With PBEsol, we obtain for ordered In0.5Al0.5Sb (R3m) a Debye temperature (elastic) of 231.1 K. With PBEsol, we obtain for TaP (I41md) a Debye temperature (elastic) of 437.5 K. Calculations on In5AlN4P2 (Cm) with PBE (remark: doubtful) yield a Debye temperature (elastic) of 358.0 K. Calculations on In3PAs2 (Imm2) with SevenNet-l3i5 (machine-learned potential) yield a Debye temperature (elastic) of 239.7 K. With GFN1-xTB (tight binding), we obtain for Ge5Si7 (Cm) a Debye temperature (elastic) of 403.2 K. Calculations on ZnGeAs2 (P-4m2) with PBE yield a Debye temperature (elastic) of 296.2 K. In the lab, ZnGeAs2 (I-42d) shows a Debye temperature of 263 K (from elastic constants). With PET-OMat-S (machine-learned potential), we obtain for ordered AlP0.5As0.5 (Pmn21) a Debye temperature (elastic) of 444.8 K. With EAM (force field), we obtain for hcp Ag (P63/mmc) (started as hcp) a Debye temperature (elastic) of 221.0 K. When Ag (fcc, Fm-3m) is measured, the Debye temperature is 226 K (calorimetric, low-temperature limit). Calculations on In4Al2As3Sb3 (C2) with MACE-MPA-0 (machine-learned potential) yield a Debye temperature (elastic) of 219.6 K. Calculations on LiInSe2 (P-4m2) with optB88-vdW yield a Debye temperature (elastic) of 204.7 K. Measurements on LiInSe2 (Pna21) find a Debye temperature of 265 K (calorimetric, adiabatic microcalorimetry from 2 K). Calculations on ordered Ta0.5Nb0.5N (Imm2) with PBEsol yield a Debye temperature (elastic) of 701.7 K. With PBE, we obtain for InTe (P63/mmc) a Debye temperature (elastic) of 191.3 K. Experiment gives InTe (I4/mcm) a Debye temperature of 169 K (single crystal, calorimetric, T^3 term of the specific heat). With PBEsol, we obtain for Sc2AlN3 (Immm) a Debye temperature (elastic) of 924.1 K. Calculations on wurtzite GaN with LDA yield a Debye temperature (elastic) of 624.9 K. Measurements on it find a Debye temperature of 600 K (wurtzite). Calculations on In2ScAlN4 (Cm) with PBE yield a Debye temperature (elastic) of 459.8 K. With PBEsol, we obtain for ZrVC2 (P4/mmm) a Debye temperature (elastic) of 789.1 K. Calculations on ordered W0.5Mo0.5 (Cmmm) with MACE-MPA-0 (machine-learned potential) yield a Debye temperature (elastic) of 399.5 K. With GFN1-xTB (tight binding), we obtain for C7Si5 (C2) a Debye temperature (elastic) of 1023 K. With r2SCAN, we obtain for TiWC (P3m1) a Debye temperature (elastic) of 498.0 K. With PBEsol, we obtain for In2AlP3 (I-4m2) a Debye temperature (elastic) of 342.5 K. With PBEsol+D3(BJ)-ATM, we obtain for CaMg2Sb2 (P-3m1) a Debye temperature (elastic) of 297.6 K. With PBEsol, we obtain for R8 Si (R-3) (remark: doubtful) a Debye temperature (elastic) of 608.4 K. As measured, Si (Fd-3m) has a Debye temperature of 645 K (single crystal, 280 K). Calculations on ordered Ge2.5Si0.5N4 (I-4) with PBE yield a Debye temperature (elastic) of 662.0 K. With PET-OMAD-S (machine-learned potential), we obtain for Ga5AlAs6 (Cm) a Debye temperature (elastic) of 312.2 K. With PBE, we obtain for ordered Ge0.125Si0.875 (I-42m) (on the lattice of SnSi7) a Debye temperature (elastic) of 557.1 K. Calculations on HfZrTi2Si8 (Amm2) with PBEsol yield a Debye temperature (elastic) of 594.2 K. With PBE, we obtain for BaMnSbBi (I4/mmm) a Debye temperature (elastic) of 192.1 K. With PBE, we obtain for CdHgZnS3 (P3m1) a Debye temperature (elastic) of 219.3 K. With PBE, we obtain for Ti2Si3C5 (R3m) a Debye temperature (elastic) of 729.9 K. With GFN1-xTB (tight binding), we obtain for InGa2As3 (Imm2) a Debye temperature (elastic) of 244.5 K. With PBEsol, we obtain for hcp Sc (P63/mmc) a Debye temperature (elastic) of 380.3 K. Experiment gives Sc (P63/mmc) a Debye temperature of 360 K (hcp). Calculations on ZrTaGe2 (Pmmm) with PBE yield a Debye temperature (elastic) of 315.6 K.